With PET-OMAD-S (machine-learned potential), we obtain for alpha-GeTe (space group R3m) (at 3 GPa) a shear modulus (Hill average) of 29.50 GPa, a Young's modulus (Hill average) of 74.78 GPa, an elastic constant C11 of 104.7 GPa, an elastic constant C12 of 27.38 GPa, an elastic constant C13 of 42.54 GPa and an elastic constant C33 of 59.25 GPa. Measurements on GeTe (R3m) at ambient pressure find a shear modulus of 20 GPa (resonant ultrasound spectroscopy at room temperature) and a Young's modulus of 50.9 GPa (resonant ultrasound spectroscopy at room temperature).
Calculations on ε-iron monosilicide (space group P213, #198) with DFT-PBEsol yield a shear modulus (Hill average) of 152.6 GPa, a Young's modulus (Hill average) of 377.9 GPa, an elastic constant C11 of 422.9 GPa, an elastic constant C12 of 149.1 GPa, an elastic constant C44 of 164.1 GPa and a Poisson's ratio (Hill average) of 0.238. In experiments on it, the shear modulus is 116.5 GPa (ultrasonic interferometry with synchrotron X-rays), the Young's modulus is 312 GPa (polycrystal, 273 K, flexural resonance), the C11 is 346.3 GPa (single crystal, 6.5 K, ultrasonic pulse-echo), the C12 is 112.9 GPa (single crystal, 292.8 K, ultrasonic pulse-echo) and the C44 is 125.2 GPa (single crystal, 300 K).
Calculations on AgCu2Sn (space group P-6m2, #187) with PET-OMat-S (machine-learned potential) yield a shear modulus (Hill average) of 13.59 GPa, a Young's modulus (Hill average) of 38.60 GPa, an elastic constant C11 of 90.64 GPa, an elastic constant C12 of 80.76 GPa, an elastic constant C13 of 66.13 GPa and an elastic constant C33 of 121.6 GPa.
Calculations on Al4As3P (space group P-43m) with GFN1-xTB (tight binding) yield a shear modulus (Hill average) of 30.47 GPa, a Young's modulus (Hill average) of 79.60 GPa, a highest zone-centre vibration of the computed cell of 386.3 cm⁻¹, an energy of mixing from AlAs and AlP in the F-43m structure of -20.07 meV/atom, a Poisson's ratio (Hill average) of 0.306 and a Vickers hardness (empirical estimate) of 4.600 GPa.
Calculations on TiNbWAl5 (space group P4/mmm, #123) with PET-MAD-S 1.6 (machine-learned potential) yield a shear modulus (Hill average) of 51.13 GPa, a Young's modulus (Hill average) of 135.3 GPa, an elastic constant C11 of 152.6 GPa, an elastic constant C12 of 133.8 GPa, an elastic constant C13 of 96.16 GPa and an elastic constant C33 of 191.7 GPa.
With PET-OMat-S (machine-learned potential), we obtain for TiNiSi (space group F-43m, #216) a shear modulus (Hill average) of 90.14 GPa, a Young's modulus (Hill average) of 222.3 GPa, an elastic constant C11 of 256.3 GPa, an elastic constant C12 of 80.24 GPa, an elastic constant C44 of 91.58 GPa and a Poisson's ratio (Hill average) of 0.233.
With DFT-PBEsol, we obtain for MgZnTe2 (space group P-4m2, #115) (-4.5% biaxial strain parallel to (001)) a shear modulus (Hill average) of 13.84 GPa, a Young's modulus (Hill average) of 38.07 GPa, an elastic constant C11 of 81.45 GPa, an elastic constant C12 of 26.29 GPa and an elastic constant C13 of 41.42 GPa.
With DFT-PBEsol, we obtain for zinc telluride (ZnTe) a shear modulus (Hill average) of 24.19 GPa, a Young's modulus (Hill average) of 62.61 GPa, an elastic constant C11 of 71.63 GPa, an elastic constant C12 of 40.26 GPa and an elastic constant C44 of 32.34 GPa. Experimentally, it has a shear modulus of 23.4 GPa, a Young's modulus of 61.1 GPa, a C11 of 71.5 GPa (cubic, single crystal, 298 K), a C12 of 40.9 GPa (cubic) and a C44 of 31.2 GPa (300 K).
Calculations on SrGe4 (space group I4/mmm, #139) with MACE-MPA-0 (machine-learned potential) yield a shear modulus (Hill average) of 9.04 GPa, a Young's modulus (Hill average) of 25.57 GPa, an elastic constant C11 of 81.35 GPa, an elastic constant C12 of 50.63 GPa, an elastic constant C13 of 30.50 GPa and an elastic constant C33 of 69.33 GPa.
Calculations on Nb (space group Im-3m) with PET-OMAD-S (machine-learned potential) yield a shear modulus (Hill average) of 22.19 GPa, a Young's modulus (Hill average) of 63.40 GPa, an elastic constant C11 of 196.3 GPa, an elastic constant C12 of 123.0 GPa, an elastic constant C44 of 15.66 GPa and a highest zone-centre vibration of the computed cell of 216.8 cm⁻¹. Experimentally, it has a shear modulus of 37.5 GPa (bcc, polycrystal, 298 K, commercial purity), a Young's modulus of 103 GPa (wire), a C11 of 246.5 GPa (bcc), a C12 of 139 GPa (bcc, single crystal) and a C44 of 28.7 GPa (single crystal, 300 K).
With DFT-PBE, we obtain for Rb3AgBr4 (space group Pm-3m, #221) a shear modulus (Hill average) of 6.81 GPa, a Young's modulus (Hill average) of 17.67 GPa, a highest zone-centre vibration of the computed cell of 110.6 cm⁻¹, a Poisson's ratio (Hill average) of 0.298, a longitudinal speed of sound in a polycrystal of 2.536 km/s and a transverse speed of sound in a polycrystal of 1.359 km/s.
Calculations on potassium tetrafluorobromate (KBrF4) (space group I4/mcm, #140) with DFT-PBEsol yield a shear modulus (Hill average) of 8.80 GPa, a Young's modulus (Hill average) of 23.31 GPa, an elastic constant C11 of 27.90 GPa, an elastic constant C12 of 18.38 GPa and an elastic constant C13 of 17.69 GPa.
Calculations on AlBP2 (space group P-4m2) (-0.75% biaxial strain in the (110) plane) with DFT-PBEsol yield a shear modulus (Hill average) of 75.18 GPa, a Young's modulus (Hill average) of 186.4 GPa, an energy relative to the unstrained cell of 1.250 meV/atom, a mean in-plane stress, positive in tension of -1.591 GPa and a Poisson's ratio (Hill average) of 0.240.
Calculations on WNbAlC (space group P-6m2, #187) with SevenNet-l3i5 (machine-learned potential) yield a shear modulus (Hill average) of 67.26 GPa, a Young's modulus (Hill average) of 178.4 GPa, an elastic constant C11 of 242.3 GPa, an elastic constant C12 of 115.6 GPa, an elastic constant C13 of 135.4 GPa and an elastic constant C33 of 296.4 GPa.
Calculations on Ga3AlP4 (space group P-4m2, #115) with DFT-PBEsol yield a shear modulus (Hill average) of 51.18 GPa, a Young's modulus (Hill average) of 128.0 GPa, an elastic constant C11 of 163.1 GPa, an elastic constant C12 of 31.63 GPa and an elastic constant C13 of 61.63 GPa.
With DFT-PBEsol, we obtain for SiGe (space group P-6m2) (-1.2% biaxial strain in the (10-10) plane) a shear modulus (Hill average) of 56.35 GPa, a Young's modulus (Hill average) of 139.3 GPa, an energy relative to the unstrained cell of 3.746 meV/atom, a mean in-plane stress, positive in tension of -2.375 GPa, a Poisson's ratio (Hill average) of 0.236 and a longitudinal speed of sound in a polycrystal of 6.380 km/s.